Calculated properties

1. γ-Li2BeSiO4: r²SCAN bulk elastic modulus 115 GPa
2. rocksalt CoO: r2SCAN+U+rVV10 volume per atom 10 Å^3/atom [experiment: volume = 9.65 Å³/atom (diffraction)]
3. Cs5MnO4 [P-1, no. 2]: r²SCAN ΔHf -1.4 eV/atom
4. NaLaO2 [R-3m]: r²SCAN volume per atom 16 Å^3/atom
5. Ba3InCl3F6 [P63/m, no. 176]: r²SCAN magnetization M 0.0 μB per atom
6. NaInSe2 [I4/mcm, no. 140]: an optimally tuned hybrid (PBE-based, with a spin-orbit correction) excess of the minimum direct energy gap over Eg as predicted by the optimally tuned hybrid 0.19 eV
7. ThAl2 [I41/amd, no. 141]: r²SCAN volume per atom 24 Å^3/atom [experiment: ThAl2 (P6/mmm): volume = 23.13 Å³/atom (diffraction)]
8. CdCN2 [R3]: r2SCAN+rVV10 magnetization M 0.0 μB per atom
9. C5H11N [P21/c, no. 14]: diffusion Monte Carlo on cohesion (with LDA's fixed nodes) cohesive energy E_coh from diffusion quantum Monte Carlo 4.22 eV/atom
10. Sr2CrOsO6 [R-3], transition: Curie: r2SCAN+rVV10 fit to orders, mean field mean-field Curie temperature from energy mapping 1020 K
11. NaBaAlH6 [F-43m]: G0W0 from r2SCAN calculated minimum direct gap minus fundamental gap from G0W0, excluding exciton binding 0.51 eV
12. KAg(CO3)F [Ima2, no. 46]: r²SCAN largest local moment 0.29 Bohr magnetons, μ_0M_s 0.00 T, FM stabilisation energy against the most favourable competing order -20 meV per magnetic atom
13. MgPdIn [I4mm]: r2SCAN+rVV10 calculated E_gap 0.0 eV
14. goethite (FeO(OH)): r2SCAN+U magnetization M 0.0 μB per atom
15. MoN [P63/mmc, no. 194], non-spin-polarized: r²SCAN calculated E_gap 0.0 eV [experiment: MoN (hexagonal, ordered, P63mc): band gap = 0 eV (a metal, no gap)]
16. ScMgPtAu [F-43m]: r²SCAN bulk elastic modulus 122 GPa
17. Cs2MnVF6 [Fm-3m, no. 225]: r²SCAN largest local moment 4.28 Bohr magnetons, μ_0M_s 0.15 T, FM stabilisation energy against the most favourable competing order -6 meV per magnetic atom
18. FeZrO3F2 [C2/c, no. 15], double counting: following, kelvin: 600: PBEsol+DMFT at 600 K, paramagnetic paramagnetic DFT+DMFT gap 1.8 eV, maximum persistent local magnetic moment along one axis in the paramagnetic state (DMFT) 3.8 Bohr magnetons, highest DMFT-calculated instantaneous local moment along the quantization axis 3.95 Bohr magnetons
19. Cu2CoO3 [Pmmn, no. 59]: HSE calculated minimum vertical gap between the valence and conduction bands 3.20 eV [experiment: Cu2CoO3 (Pmmn): band gap = 1.34 eV (nanostructure, diffuse reflectance)]
20. Sm4Ni4O11 [P-1, no. 2]: r2SCAN+U (remark: 4f moments left out) magnetization M 0.2 μB per atom
21. K2NaSbS3 [Cc, no. 9]: r²SCAN ΔHf -1.1 eV/atom
22. ZnBeSe2 [I-42d, no. 122]: HSE magnetization M 0.0 μB per atom
23. CsPtSn [P-43m, no. 215]: r²SCAN volume per atom 39 Å^3/atom
24. Tl2Ca(CO3)2 [R-3m, no. 166]: optB86b-vdW ΔHf -1.8 eV/atom